Simulation summary

| Formula | Symmetry | System | Method | Remark | Result | experiment |
|---|---|---|---|---|---|---|
| CsIn3Te5 | Cm | - | DFT-PBE | - | calculated band gap E<sub>g</sub> 0.44 eV | - |
| LaRuH<sub>3</sub> | Pm-3m, no. 221 | - | DFT-r2SCAN | - | E<sub>form</sub> -0.48 eV atom⁻¹ | - |
| Zr2Se3 | Immm | - | r2SCAN+D4 | - | ΔE vs. competing phases 55 meV/atom; D(E<sub>F</sub>) 0.45 per eV per atom | - |
| ZnGeAsP | P2 | - | DFT-r2SCAN | - | CBM effective mass 0.19 m0 | - |
| NaYMgSb2 | P3m1 | - | r2SCAN+rVV10 | without LO-TO splitting | highest Γ-point phonon frequency 226 cm⁻¹ | - |
| MgZn<sub>2</sub>As<sub>2</sub> | P-3m1, no. 164 | - | DFT-HSE06 | - | static dielectric constant κ 29.4 | - |
| YPb<sub>3</sub> | Pm-3m, no. 221 | - | DFT-r2SCAN | - | bandwidth of hyperbolic dispersion 0.00 eV; chroma √(a*² + b*²) 3; color coordinate L* 88; a* (+ red, − green) 1; b* 3; minimum plasma energy over polarizations 6.99 eV | - |
| ThOBr<sub>2</sub> | P6<sub>3</sub>/mmc, no. 194 | - | DFT-r2SCAN | - | total magnetic moment per atom 0.00 μB/atom | - |
| Al<sub>2</sub>Si<sub>2</sub>O<sub>5</sub>(OH)<sub>4</sub> | P1, no. 1 | - | r2SCAN+rVV10 | - | average volume per atom 9.5 A^3/atom | volume 9.67 Å³/atom (2 K, diffraction) |
| PbCdF<sub>4</sub> | R-3m, no. 166 | - | DFT-HSE06 | - | calculated band gap E<sub>g</sub> 4.76 eV | - |
| Ca<sub>2</sub>AuIn | Fm-3m, no. 225 | - | DFT-PBE | - | ρ<sub>calc</sub> 6.17 g/cm^3; ΔE vs. competing phases 63 meV/atom; crystal binding energy relative to isolated atoms 2.88 eV atom⁻¹; D(E<sub>F</sub>) 0.58 per eV per atom | - |
| SbBr3 | R3 | - | r2SCAN+D3 | - | ρ<sub>calc</sub> 4.16 g/cm^3 | SbBr3 (phase not stated): density 4.3 g/cm³ (298 K) |
| alpha-AgGaO2 | R-3m | - | DD-RSH-CAM with spin-orbit coupling | - | calculated band gap E<sub>g</sub> 2.63 eV | band gap 2.38 eV (α, delafossite) |
| Sn<sub>2</sub>Ta<sub>2</sub>O<sub>7</sub> | Cc, no. 9 | - | r2SCAN with independent particles and HSE06's gap | - | IPA optical dielectric constant 5.70; polarization anisotropy of the absorption onset 0.03 eV; maximum theoretical power conversion efficiency (PCE) of a solar absorber layer 500 nm thick 10.3 %; absorption coefficient at 589 nm 0.00 per μm | - |
| BaSn<sub>2</sub>Te<sub>2</sub>S | Imm2, no. 44 | - | DFT-r2SCAN | - | E<sub>form</sub> -0.93 eV atom⁻¹ | - |
| NaPdAg<sub>6</sub> | Fm-3m, no. 225 | - | linear response in PBEsol | - | dimensionless e-ph coupling constant 0.11 | - |
| Sr<sub>2</sub>Au<sub>3</sub>Ga<sub>8</sub> | I4/mmm, no. 139 | - | r2SCAN+rVV10 | - | intraband plasma frequency maximised over crystal directions 6.13 eV; ħω_p,max − ħω_p,min 2.81 eV | - |
| Li4MoO5 | P-1 | - | DFT-HSE06 | - | average volume per atom 8.8 A^3/atom | volume 8.91 Å³/atom (diffraction) |
| ZnSc<sub>2</sub>S<sub>4</sub> | Fd-3m, no. 227 | - | DFT-HSE06 | - | calculated smallest direct gap 1.57 eV | band gap 2.07 eV (powder, diffuse reflectance) |
| Ca<sub>2</sub>(CN<sub>2</sub>)F<sub>2</sub> | P2/m, no. 10 | - | DFT-HSE06 | - | calculated band gap E<sub>g</sub> 5.46 eV | - |
| CaMgRhH6 | F-43m | - | DFT-r2SCAN | - | calculated band gap E<sub>g</sub> 0.00 eV | - |
| K2Na(IO3)3 | P3c1 | - | DFT-r2SCAN | without LO-TO splitting | highest Γ-point phonon frequency 795 cm⁻¹ | - |
| Lu<sub>2</sub>Ir<sub>2</sub>Be | Immm, no. 71 | - | DFT-PBEsol | - | average volume per atom 17.4 A^3/atom | - |
| Hf<sub>2</sub>Pd<sub>3</sub>AgIn<sub>2</sub> | P-4m2, no. 115 | - | DFT-r2SCAN | - | total magnetic moment per atom 0.00 μB/atom | - |
| MoBr2F | C2/m | - | rev-vdW-DF2 | - | maximum local magnetic moment 0.99 Bohr magnetons; net magnetization 0.00 T; E(lowest non-FM order) − E(FM) -148 meV per magnetic atom | - |
| K<sub>2</sub>Na<sub>2</sub>BeP<sub>2</sub> | R-3m, no. 166 | - | DFT-r2SCAN | - | calculated band gap E<sub>g</sub> 1.37 eV | - |
| ordered Zr<sub>0.5</sub>Ti<sub>0.5</sub>Os | P4/mmm, no. 123 | - | DFT-r2SCAN | - | E<sub>form</sub> -0.67 eV atom⁻¹ | - |
| CsRuHgAs | P4/nmm, no. 129 | - | DFT-r2SCAN | - | ΔE vs. competing phases -5 meV/atom; D(E<sub>F</sub>) 0.58 per eV per atom | - |
| Ni3Sb | I4/mmm | - | DFT-r2SCAN | - | ρ<sub>calc</sub> 9.82 g/cm^3; crystal binding energy relative to isolated atoms 4.23 eV atom⁻¹; D(E<sub>F</sub>) 0.36 per eV per atom | - |
| AgMoO<sub>2</sub>(AsO<sub>4</sub>) | Pnma, no. 62 | - | DFT-r2SCAN | - | ΔE vs. competing phases 7 meV/atom | - |
| KBaAlF<sub>6</sub> | F-43m, no. 216 | temperature: 300 | Boltzmann equation in PET-MAD, on a structure that the potential relaxed and DFT didn't | - | mean phonon thermal conductivity κ<sub>ph</sub> at room temperature from the Peierls-Boltzmann equation with a learned interatomic potential 1.99 W m⁻¹ K⁻¹; lattice contribution to the thermal conductivity at room temperature, maximum over all directions (Boltzmann transport, machine-learnt potential) 1.99 W m⁻¹ K⁻¹; lowest principal lattice thermal conductivity (LTC) at room temperature from a phonon BTE calculation with a machine learning potential (MLP) 1.99 W m⁻¹ K⁻¹; κ<sub>L</sub>,max/κ<sub>L</sub>,min at room temperature (MLIP, BTE) 1.00; MLIP-BTE average κ<sub>lat</sub> at room temperature with no isotope scattering 1.99 W m⁻¹ K⁻¹; MLIP-predicted mean relative line width of the phonon modes at room temperature from the Peierls-Boltzmann equation 5.7 % | - |
| RaSr<sub>2</sub> | P6<sub>3</sub>/mmc, no. 194 | - | DFT-r2SCAN | - | average volume per atom 65.9 A^3/atom | - |